Computed values

Crystal & Symmetry & Method & Volume [Å³/atom] & observed \\
\hline
SnSe2 & Fdd2 & PBEsol & 30.3 & SnSe2 (P-3m1): volume 25.74 Å³/atom (diffraction) \\
Na2Ag2SeTe & P4mm & PBEsol & 23.0 & - \\
ordered Ag5PS4I1.5Cl0.5 & Cm, No. 8 & r2SCAN & 23.4 & - \\
TiO2 (titanium oxide) & I-42d, No. 122 & SevenNet-0 (machine-learned potential) & 24.8 & TiO2 (P42/mnm): volume 10.38 Å³/atom (diffraction) \\
KTlTiF6 & P3m1 & SCAN & 15.1 & - \\
GaTaTe4 (gallium tantalum telluride) & P2/m, No. 10 & PBE+D3(BJ) & 27.2 & - \\
Ge3Si2Sn & P1, No. 1 & PBEsol & 23.6 & - \\
Ga2AlP3 (gallium aluminum phosphide) & Imm2, No. 44 & PET-OMat-S (machine-learned potential) & 20.9 & - \\
Fe2CoNi intermetallic & Pmma, No. 51 & PBEsol & 10.7 & - \\
KNaPbP2 & P-4m2 & PBE & 32.9 & - \\
WGe2 (tungsten germanide) & I4/mmm, No. 139 & SevenNet-0 (machine-learned potential) & 15.5 & - \\
ZrTiSi4 & F222 & MACE-MPA-0 (machine-learned potential) & 15.3 & - \\
InGaO3 (indium gallium oxide) & R-3, No. 148 & MACE-MPA-0 (machine-learned potential) & 11.5 & InGaO3 (P63/mmc): volume 11.42 Å³/atom (diffraction) \\
ordered Sc0.5Al0.5N & R3m, No. 160 & LDA & 12.0 & - \\
HfSi2 (hafnium silicide) & Fddd, No. 70 & PBE & 16.2 & HfSi2 (Cmcm): volume 16.23 Å³/atom (diffraction) \\
ZrTaW2Si8 (zirconium tantalum tungsten silicide) & C222, No. 21 & r2SCAN & 14.5 & - \\
HfNb3O8 (hafnium niobium oxide) & C222, No. 21 & SevenNet-0 (machine-learned potential) & 13.5 & - \\
δ-CsI3Pb & - & PET-MAD-S 1.6 (machine-learned potential) & 46.1 & volume 44.51 Å³/atom (295 K, diffraction) \\
Ta5NbN6 & P-62m & r2SCAN & 11.4 & - \\
ordered Cd0.5Zn0.5Se0.5Te0.5 & R3m, No. 160 & r2SCAN & 28.7 & - \\
HfTaNb2N4 (hafnium tantalum niobium nitride) & P3m1, No. 156 & PBE & 11.0 & - \\
InGa2P3 (indium gallium phosphide) & Cm, No. 8 & r2SCAN & 21.9 & - \\
Ba2O2PbSnSr4 & P-4m2, No. 115 & PBE+D3 & 29.3 & - \\
ordered Hf0.5Zr0.5S2 & C2/m, No. 12 & PBE+D3(BJ) & 21.7 & - \\
Si5C7 & P1 & SCAN & 9.2 & - \\
ordered Si0.5Ge0.5O2 & P63mc, No. 186 & rigid-ion Morse (force field) & 18.9 & - \\
SrGa2In2 intermetallic & Imm2, No. 44 & PBE & 26.0 & - \\
ordered Sb2S1.5Se1.5 & Pmc21, No. 26 & MACE-MPA-0+D3(BJ) (machine-learned potential) & 25.5 & - \\
ordered Si0.75Ge0.25O2 & P2, No. 3 & PBEsol & 8.1 & - \\
ordered Hf0.5Zr0.5Si & Pmc21, No. 26 & PBE & 17.5 & - \\
Si5GeC6 & P31m & LDA & 10.4 & - \\
HfO6PbSrTi & I-4, No. 82 & PBE & 13.2 & - \\